DFT results

compound, symmetry, system, functional, remark, result, expt.
monoclinic Al4N3P, Cm, [010]–[100] shear strain: +1.5%, PET-OMat-S (machine-learned potential), -, frequency of the lowest Γ-point optical mode (negative values denote imaginary frequencies) 151.0 cm^-1, -
orthorhombic La2PtCu, Amm2, "under biaxial strain of -3.6% in the (100) plane, other dimensions fixed", DFT-PBEsol, without LO-TO splitting, highest phonon wavenumber at q = 0 (without LO–TO splitting) 157 cm^-1, -
tetragonal YNi2GeSb, I4mm, -, DFT-r2SCAN, -, heat of formation -0.66 eV per atom, -
tetragonal TiNbWAl, P4mm, -, DFT-PBEsol, -, (ρλ)_avg over directions 21.74 10⁻¹⁶ Ω m²; ρλ figure of merit for basal-plane transport 19.54 10⁻¹⁶ Ω m²; ρλ figure of merit for c-axis transport 28.04 10⁻¹⁶ Ω m²; Hill-averaged Poisson ratio 0.306; longitudinal wave velocity of the polycrystalline aggregate 5.484 km s⁻¹; shear sound speed (polycrystalline) 2.898 km s⁻¹, -
KAlTe2, I4/mcm, -, GW (G₀W₀@r2SCAN), -, calculated Eg (direct) 3.133 eV, -
cubic Mg3CdTe4, P-43m, -, PET-OMat-S (machine-learned potential), -, mean κ_lat (T = 300 K) 6.226 W/m-K; lattice thermal conductivity (κxx + κyy + κzz)/3 at 300 K with one isotope per element 6.380 W/m-K, -
scheelite-type ScVO4, -, -, DFT-r2SCAN, without LO-TO splitting, highest phonon wavenumber at q = 0 (without LO–TO splitting) 838 cm^-1, "highest zone-centre phonon = 826.1 cm⁻¹ (powder, Raman)"
half-Heusler ZrPdSn, -, (111)-plane biaxial strain: +1%, SCAN0, -, calculated Eg (direct) 2.355 eV; strain energy Es 3.469 meV per atom; mean in-plane stress σ∥ (positive = tensile) 2.600 GPa, -
orthorhombic CsRbPdF4, Pmmm, -, DFT-HSE06, -, a 3.880 Å; lattice parameter b 6.344 Å; c-axis length 6.720 Å; D_calc 4.024 g/cm^3; mean nearest-neighbor separation 2.270 Å, -
monoclinic Zr4NbV3W4, P2/m, -, PET-OMAD-S (machine-learned potential), -, bulk modulus 162 GPa, -
orthorhombic Lu4S3O4, Amm2, -, SevenNet-0+D3(BJ) (machine-learned potential), -, shear modulus (VRH average) 44.10 GPa; Young's modulus (Voigt–Reuss–Hill average) 115.5 GPa; Hill-averaged Poisson ratio 0.309; longitudinal wave velocity of the polycrystalline aggregate 4.376 km s⁻¹; shear sound speed (polycrystalline) 2.300 km s⁻¹; Debye temperature (elastic) 306.6 K, -
triclinic CoRhIn2O8, P-1, -, DFT-r2SCAN, -, heat of formation -1.11 eV per atom, -
Mg2HfZrAu4, P4/mmm, -, PET-MAD-S 1.6 (machine-learned potential), -, heat of formation -0.57 eV per atom, -
trigonal Sn2S2SeTe, P3m1, +1% [1-100] uniaxial strain, r2SCAN+D3(BJ), -, cell volume per atom 26.0 Å^3/atom, -
rhombohedral CdZnSeTe, R3m, (10-10)-plane biaxial strain: +1.6%, DFT-r2SCAN, -, strain along the (10-10) plane normal -1.409 %, -
hexagonal Cd2MnSe3, P6_3mc, at the lattice parameters of Cd2MnS3, HISS, -, magnetic moment per atom 0.83 μB per atom, -
rhombohedral LaZnPN, R3m, -, DFT-HSE06, -, frequency of the lowest Γ-point optical mode (negative values denote imaginary frequencies) 83.36 cm^-1, -
tetragonal K2Na2OSe, P4mm, (100)-plane biaxial strain: -1.6%, vdW-DF-cx, -, cell volume per atom 22.2 Å^3/atom, -
tetragonal RhCu2Al, P4/mmm, -, DFT-PBEsol, -, heat of formation -0.44 eV per atom, -
CsWBr6, R-3m, +3% biaxial strain in the (0001) plane, DFT (LDA), -, N(E) within ~0.2 eV of EF 1.084 states/eV per atom; strain energy Es 9.087 meV per atom; mean in-plane stress σ∥ (positive = tensile) 1.418 GPa, -
monoclinic MgWS4, P2/c, -, DFT-r2SCAN, -, frequency of the lowest Γ-point optical mode (negative values denote imaginary frequencies) 40.08 cm^-1, -
cubic MgLaScCd, F-43m, +2% [100] uniaxial strain, SevenNet-0 (machine-learned potential), -, cell volume per atom 26.7 Å^3/atom, -
tetragonal CdZnSSe, P-4m2, -, DFT-PBEsol, doubtful, low-frequency dielectric constant 10.4, -
pyrite-type PtN2, -, -, r2SCAN+D3(BJ)-ATM, -, cell volume per atom 9.3 Å^3/atom, -
Cd3HgS2Se2, R3m, +2% biaxial strain in the (10-10) plane, r2SCANh, -, calculated Eg (direct) 1.010 eV; strain energy Es 5.075 meV per atom; mean in-plane stress σ∥ (positive = tensile) 1.504 GPa, -
hexagonal Be5Sc, P6/mmm, -, DFT-r2SCAN, -, heat of formation -0.22 eV per atom, -
rhombohedral Ga2TeSe, R3m, -, r2SCAN+rVV10, -, cell volume per atom 27.6 Å^3/atom, -
monoclinic YP5, P2_1/m, +0.8% [010] uniaxial strain, r2SCAN+D3(BJ)-ATM, -, strain energy Es 0.646 meV per atom; uniaxial stress (tension positive) 1.289 GPa, -
tetragonal Sr4AsBiO, I4mm, -, mBJ, -, calculated band gap Eg 1.62 eV, -
orthorhombic Zr6Cr3Ir2Au, Cmmm, -, DFT-r2SCAN, -, heat of formation -0.33 eV per atom, -
Ga2AlBAs4, P-42m, -, DFT-HSE06, -, calculated Eg (direct) 1.741 eV; directional harmonic mean hole mass ⟨1/mh*⟩⁻¹ 0.206 m0, -
VPtAl2, P4/mmm, -, r2SCAN+SOC, -, heat of formation -0.67 eV per atom, -